At the MS2 level, ordered LiTa0.5Nb0.5O3 [No. 107] (under biaxial strain of +1.5% in the (001) plane) shows an atomic volume of 13 Å³/atom.
At the GGA-PBE level, T′-Ni3La4O8 (under biaxial strain of +1% in the (100) plane) shows an atomic volume of 14 Å³/atom. Experiment gives unstrained Ni3La4O8 (I4/mmm) a volume of 13.72 Å³/atom (diffraction).
At the PBE+D3(BJ) level, ZrSnS2Se2 [P2/m] shows an atomic volume of 24 Å³/atom.
According to GGA-PBE, TaPbSe2 [P-6m2] (-1% uniaxial strain along [11-20]) has an atomic volume of 25 Å³/atom. In experiments on unstrained TaPbSe2 (P-6m2), the volume is 23.96 Å³/atom (diffraction).
At the GGA-PBE level, Ta2AgLiO6 [No. 146] shows an atomic volume of 12 Å³/atom.
According to MACE-MPA-0 (machine-learned potential), In3Ni2 [No. 164] (under biaxial strain of +0.5% in the (11-20) plane) has an atomic volume of 18 Å³/atom. In experiments on unstrained In3Ni2 (P-3m1), the volume is 17.65 Å³/atom (diffraction).
According to r²SCAN, AgLa [No. 221] has an atomic volume of 28 Å³/atom. In experiments on it, the volume is 26.58 Å³/atom (diffraction).
According to GGA-PBEsol, SnCuAg2 [No. 6] (under biaxial strain of +2.4% in the (001) plane) has an atomic volume of 17 Å³/atom.
At the DFT-LDA level, SnHfO4 [No. 115] shows an atomic volume of 11 Å³/atom.
At the GGA-PBE level, Sn3Ti2O10 [No. 65] shows an atomic volume of 12 Å³/atom.
According to MACE-MPA-0 (machine-learned potential), Pb2HfSnO6 [Fm-3m] has an atomic volume of 14 Å³/atom.
At the GGA-PBEsol level, WVN2 [No. 25] (under an applied pressure of 2.5 GPa) shows an atomic volume of 9 Å³/atom.
According to BLYP, Y3TlZnP4 [P-43m] (at 2 GPa) has an atomic volume of 30 Å³/atom.
According to GGA-PBEsol, ordered In0.5Ga0.5P0.5As0.5 [No. 24] has an atomic volume of 24 Å³/atom.
At the GGA-PBE level, α-Ge3N4 (uniaxially strained by -1% along [0001]) shows an atomic volume of 13 Å³/atom.
According to GGA-PBE, V3In3N8 [No. 174] has an atomic volume of 15 Å³/atom.